Calculated properties

PoTeSe4 (#10) | rVV10 | volume: 29.4 Å³/atom
ZrGe2C3 (#44) | PET-OMat-S (machine-learned potential) | volume: 13.7 Å³/atom
InGa4PAs4 (#160), under 2 GPa | r²SCAN | volume: 22.7 Å³/atom
SrAu2CuSn (#119) | GGA-PBEsol | volume: 21.9 Å³/atom
PbSnSeTe (#25) | GGA-PBEsol | volume: 29.8 Å³/atom
half-Heusler ZrRuTe | r²SCAN | volume: 20.8 Å³/atom
ZnGeN2 (#160) | rev-vdW-DF2 | volume: 11.7 Å³/atom; vs experimental value: ZnGeN2 (Pna21): volume = 11.40 Å³/atom (diffraction)
BaCoIrAs2 (#22) | HSE | volume: 20.1 Å³/atom
In3AlP3As (R3m) | GGA-PBEsol | volume: 24.7 Å³/atom
BAl4As5 (#82) | MACE-MPA-0 (machine-learned potential) | volume: 21.3 Å³/atom
Ti6VMoC4 (#160) | SOGGA | volume: 12.4 Å³/atom
B3Al2N3P2 (R3m) | PET-OMat-S (machine-learned potential) | volume: 10.4 Å³/atom
LuY3Ag2 (#123) | MACE-MPA-0 (machine-learned potential) | volume: 26.7 Å³/atom
antifluorite Li2Te, (001)-plane biaxial strain: -1.5% | GGA-PBEsol | volume: 21.9 Å³/atom; vs experimental value: unstrained Li2Te (Fm-3m): volume = 22.93 Å³/atom (diffraction)
Sc4Se5S (Pm) | GGA-PBEsol | volume: 23.3 Å³/atom
chalcostibite CuSbS2, uniaxially strained by -1% along [001] | r²SCAN | volume: 20.9 Å³/atom; vs experimental value: unstrained CuSbS2 (Pnma): volume = 20.69 Å³/atom (diffraction)
Pb3Ge2Si (Imm2) | PET-MAD-S 1.6 (machine-learned potential) | volume: 31.2 Å³/atom
CaMoO4 (#141) | r²SCAN | volume: 15.0 Å³/atom; vs experimental value: CaMoO4 (I41/a): volume = 12.98 Å³/atom (diffraction)
CsKPdBr4 (I-4m2) | AM05 | volume: 40.4 Å³/atom
CsRbKBi (F-43m) | PBEsol+D3 | volume: 41.9 Å³/atom
Pt2Ge2TeS (#4) | r2SCAN+SOC | volume: 19.1 Å³/atom
ZrTa3Cr8 (#115) | GGA-PBEsol | volume: 13.7 Å³/atom
ordered Cd0.2Zn0.8Se (#160), (0001)-plane biaxial strain: -0.75% | Stillinger-Weber (force field) | volume: 23.5 Å³/atom
ScSe2 (C2/m) | GGA-PBEsol | volume: 20.5 Å³/atom